{"formula": "cubic aluminum antimonide", "xc": "DFT-PBEsol", "volume per atom [Å^3/atom]": 29.1, "experiment": "volume = 28.86 Å³/atom (diffraction)"}
{"formula": "Nb2ZrMoO8", "sg": "Pmm2, no. 25", "case": "uniaxial [010] strain of -1.5%", "xc": "DFT-PBEsol", "volume per atom [Å^3/atom]": 10.1}
{"formula": "MnB2", "sg": "P6/mmm", "case": "at 15 GPa", "xc": "DFT-PBEsol", "volume per atom [Å^3/atom]": 7.0, "experiment": "MnB2 (P6/mmm) at ambient pressure: volume = 7.93 Å³/atom (diffraction)"}
{"formula": "BCT-zinc oxide", "xc": "vdW-DF", "volume per atom [Å^3/atom]": 13.4, "experiment": "ZnO (P63mc): volume = 11.80 Å³/atom (diffraction)"}